DFT results

When InScO3 (space group R-3c) is calculated with MACE-MPA-0+D3(BJ) (machine-learned potential) (remark: without LO-TO splitting), the ω_max(Γ) is 628 cm-1.
When ordered Sc0.6In0.4N (space group No. 12) (uniaxial strain ε = +1% along [001]) is calculated with DFT-PBEsol, the E_strain is 1.132 meV/atom and the σ (uniaxial, tension positive) is 3.330 GPa.
When Pb3Si2C3 (space group P3m1) (on the lattice of Ge3Si2C3) is calculated with rev-vdW-DF2, the calculated electronic band gap is 0.00 eV.
We ran DFT-r2SCAN on Sr2FeTaO6 (space group No. 123) (uniaxial strain ε = +0.8% along [100]) and found that its cell length c is 8.081 Å, its mass density is 6.609 g/cm3, its ⟨dNN⟩ is 2.109 Å, its distance from oxygen to the closest atom in its first coordination shell is 1.954 Å, its maximum first-shell bond length around oxygen is 2.086 Å and its mean transverse normal strain is -0.193 %.
When La2PbSnS6 (space group No. 87) is calculated with MACE-MPA-0 (machine-learned potential), the E_f is -1.04 eV per atom.
We ran GW (G0W0@PBE) on InBN2 (space group No. 156) and found that its calculated minimum direct energy gap is 1.564 eV.
When ordered CdS0.8Se0.2 (space group No. 71) is calculated with MACE-MPA-0 (machine-learned potential) (remark: without LO-TO splitting), the ω_max(Γ) is 234 cm-1.
We ran DFT-PBEsol on CsPbBr3 (space group No. 38) (uniaxial strain ε = -1.2% along [010]) and found that its hole conductivity effective mass (directional harmonic mean) is 0.210 mₑ, its E_strain is 0.614 meV/atom and its σ (uniaxial, tension positive) is -0.375 GPa. As measured, unstrained CsPbBr3 (Pnma) has a hole mass of 0.26 m_e (angle-resolved photoelectron spectroscopy).
When hcp Mg (space group P63/mmc) (-1.6% biaxial strain in the (11-20) plane) is calculated with vdW-DF-cx, the lowest Γ-point phonon frequency excluding acoustic modes (imaginary reported as negative) is 130.1 cm-1.
When ordered Hf0.25Ti0.75O2 (space group No. 12) is calculated with GW (G0W0@PBE), the calculated minimum direct energy gap is 3.341 eV.
When Ga4NAs3 (space group No. 160) is calculated with DFT-PBE, the D(E) averaged from about 0.2 eV below to about 0.2 eV above EF is 0.085 states/eV per atom.
When Mg5ZnO6 (space group No. 146) is calculated with DFT (LDA), the calculated electronic band gap is 2.94 eV.
We ran GW (G0W0@PBE) on AgI (space group Fm-3m) and found that its calculated minimum direct energy gap is 3.318 eV. As measured, AgI (P63mc) has a band gap of 2.8 eV.
When Si3C (space group No. 160) (uniaxial strain ε = -3% along [1-100]) is calculated with Tersoff (force field), the E_strain is 6.355 meV/atom and the σ (uniaxial, tension positive) is -4.698 GPa.
We ran GFN1-xTB (tight binding) on Al4As3N (space group No. 215) and found that its cell volume per atom is 18.9 A^3/atom.
When VTaCSi (space group No. 160) (uniaxial strain ε = -2% along [0001]) is calculated with DFT-PBE, the calculated electronic band gap is 0.00 eV.